First-principles data

- HgMgZnS3 (Cm): GGA-PBEsol average volume per atom 22.3 Å³/atom
- AgTiHf2 (P4/mmm, no. 123): r2SCAN-L average volume per atom 19.6 Å³/atom
- HfTi4ZrN6 (P3m1, no. 156): HSE average volume per atom 10.1 Å³/atom
- lithium niobite (LiNbO2), +2.4% biaxial strain in the (11-20) plane: PET-OMat-S (machine-learned potential) average volume per atom 10.2 Å³/atom [expt.: unstrained LiNbO2 (P63/mmc): volume 9.66 Å³/atom (diffraction)]
- ReK2RbO4 (I-4, no. 82): GGA-PBEsol average volume per atom 19.2 Å³/atom
- Al2Pt3Sc (P4/mmm, no. 123): GGA-PBEsol average volume per atom 15.3 Å³/atom
- CdCN2 (cadmium carbodiimide) (I-42d, no. 122), +1.5% biaxial strain in the (100) plane: GGA-PBEsol average volume per atom 16.6 Å³/atom [expt.: unstrained CdCN2 (R-3m): volume 13.10 Å³/atom (diffraction)]
- ordered PbS0.5Se0.5 (I41/amd, no. 141), at 1 GPa: GGA-PBEsol average volume per atom 26.6 Å³/atom
- FeTi4 (I4/m, no. 87), at 6 GPa: r²SCAN average volume per atom 14.7 Å³/atom
- Cd3PdIr2 (Cmmm, no. 65): SevenNet-0 (machine-learned potential) average volume per atom 17.2 Å³/atom
- Cu2AgPd3 (P-3m1, no. 164): HSE average volume per atom 14.5 Å³/atom
- A15 wolfram: HSEsol+SOC average volume per atom 15.8 Å³/atom [expt.: volume 16.42 Å³/atom (diffraction)]